Calculated properties

formula & space group & system & method & remark & formation energy per atom [eV atom⁻¹] & experiment \\
\hline
AgAuK$_{4}$P$_{2}$ & C2/m, no. 12 & - & PBEsol & - & -0.4 & - \\
InSc2GaO6 & R3 & - & LDA & doubtful: it includes the strain energy of another functional's geometry & -2.9 & - \\
Pb2SSe & R-3m & - & PBE & doubtful: it includes the strain energy of another functional's geometry & -0.6 & - \\
ordered Ga$_{0.75}$Al$_{0.25}$As & Pm, no. 6 & - & PBEsol & - & -0.3 & - \\
Pb$_{2}$S$_{3}$Sn & P2$_{1}$/m, no. 11 & - & PBE & - & -0.5 & - \\
BrCdI & P3m1, no. 156 & sheet, thickness 1 layer & r²SCAN+rVV10 & doubtful: it includes the strain energy of another functional's geometry & -1.0 & - \\
FeCl3 & P312 & sheet, 1 layer & MACE-MPA-0 (machine-learned potential) & doubtful: it includes the strain energy of another functional's geometry & -0.8 & - \\
ordered Hf$_{0.25}$Ti$_{0.75}$N & C2/m, no. 12 & - & r2SCAN & - & -1.9 & - \\
As$_{4}$In$_{5}$N & R3m, no. 160 & - & LDA & doubtful: it includes the strain energy of another functional's geometry & 0.0 & - \\
GaAlPSb & R3m & - & LDA & doubtful: it includes the strain energy of another functional's geometry & -0.2 & - \\
LaAlTa2O8 & Cm & - & MACE-MPA-0 (machine-learned potential) & - & -3.1 & - \\
NbSbSe$_{4}$ & P2/m, no. 10 & - & PBE+D3(BJ) & - & -0.5 & - \\
ordered Al$_{0.25}$In$_{0.75}$ & Pm$\bar{3}$m, no. 221 & - & PBE & - & 0.1 & - \\
Al$_{2}$B$_{2}$NP$_{3}$ & Imm2, no. 44 & - & PBE+D3(BJ) & - & -0.3 & - \\
O$_{2}$SrZr & R3m, no. 160 & - & r2SCAN & - & -2.6 & - \\
Sn3SiS8 & C2 & - & PET-OMAD-S (machine-learned potential) & - & -0.4 & - \\
NaH4AsO5 & P21/m & - & SCAN & doubtful: it includes the strain energy of another functional's geometry & -1.4 & - \\
pyrite-type MgTe2 & Pa-3 & - & r2SCAN & - & -0.7 & - \\
beta-tin nitride & - & - & r2SCAN & - & 0.2 & - \\
Ge$_{2}$LaNi$_{2}$ & I4/mmm, no. 139 & - & PW91 & doubtful: it includes the strain energy of another functional's geometry & -0.6 & - \\
CsCdBr3 & P63/mmc & - & r2SCAN & - & -1.6 & formation enthalpy -743 kJ/mol (powder, 298.1 K, solution calorimetry) \\
Cl$_{2}$ScY & P2/m, no. 10 & - & PBE+D3(BJ) & - & -1.5 & - \\
Ge$_{2}$HfPt & Pmn2$_{1}$, no. 31 & - & PBE & - & -0.5 & - \\
CaMg$_{5}$Te$_{6}$ & Cm, no. 8 & - & PBE & doubtful: it includes the strain energy of another functional's geometry & -1.0 & - \\
ordered PbMo$_{0.5}$W$_{0.5}$O$_{4}$ & I$\bar{4}$, no. 82 & - & LAK & - & -2.2 & - \\
PtSSe$_{3}$Sn & Pm, no. 6 & - & PET-MAD-S 1.6 (machine-learned potential) & doubtful: it includes the strain energy of another functional's geometry & -0.4 & - \\
wurtzite-derived N$_{4}$WZn$_{3}$ & - & - & rev-vdW-DF2 & - & -0.4 & - \\
sulvanite-type copper tantalum sulfide & - & - & PET-OMAD-S+D3(BJ) (machine-learned potential) & - & -0.6 & - \\
CuInSSe & Cc, no. 9 & - & MACE-MPA-0+D3(BJ) (machine-learned potential) & - & -0.5 & - \\
ordered MgIn$_{2}$Sb$_{0.25}$As$_{0.75}$ & Cm, no. 8 & - & WC & - & -0.1 & - \\
Y3NbO7 & Cmcm & - & MACE-MPA-0 (machine-learned potential) & - & -3.4 & - \\
Ge2Al2S5 & P-3m1 & - & PBEsol & doubtful: it includes the strain energy of another functional's geometry & -0.7 & - \\